Simulation summary

crystal & symmetry & functional & ΔH_f [eV atom⁻¹] & experimental value \\
\hline
Ni-Cu-Al compound Ni2CuAl & P4/mmm, tetragonal & r2SCAN meta-GGA & -0.39 & Ni2CuAl (alloy, Pm-3m): formation enthalpy -155.6 kJ/mol (high-temperature direct reaction calorimetry) \\
WNb11Ga3MnO36 & P1, triclinic & r2SCAN meta-GGA & -2.63 & - \\